Calculated properties

- Be2Zn3Se5 in No. 160: MACE-MPA-0 (machine-learned potential) volume 21.3 Å³/atom
- SrTiF6 in No. 225, keeping the SrGeF6 lattice: WC theoretical smallest direct gap 5.059 eV
- MoPdNi2Ge2 in No. 99, -1.5% uniaxial deformation along [001], cell otherwise fixed: SevenNet-l3i5 (machine-learned potential) lowest optical phonon at the zone centre (negative if imaginary) 82.62 cm⁻¹
- MgHfIr2 in No. 225: AM05 energy of formation -0.78 eV/atom
- Ti2NbMo3N6 in R3: r2SCAN+SOC energy of formation -1.03 eV/atom
- B19 TiPd: OFR2 volume 15.2 Å³/atom; vs measured: TiPd (Pm-3m): volume = 16.08 Å³/atom (diffraction)
- VGaF6 in No. 148, (0001)-plane biaxial strain: +2.25%: DFT (LDA) (remark: doubtful: it relaxed to a cell whose proportions differ from the given one's by over 8%) lowest optical phonon at the zone centre (negative if imaginary) 169.8 cm⁻¹
- TiO2-II in Pbcn, -0.5% biaxial strain in the (001) plane: DFT-r2SCAN volume 10.2 Å³/atom; vs measured: unstrained TiO2 (P42/mnm): volume = 10.39 Å³/atom (300 K, diffraction)
- Al3P2Sb in No. 119, (001)-plane biaxial strain: +2%: DFT-HSE06 theoretical band gap 1.73 eV
- Ca2Au2Ga in No. 12: PET-OMat-S (machine-learned potential) highest zone-centre vibration of the computed cell 194.7 cm⁻¹
- Ba2SrWO6 in No. 12: r2SCAN+D3(BJ)-ATM mean electronic relative permittivity 4.103, long-wavelength refractive index (mean over directions) 2.026
- ordered BeS0.5Se0.5 in No. 122, at 12 GPa: DFT-r2SCAN volume 14.1 Å³/atom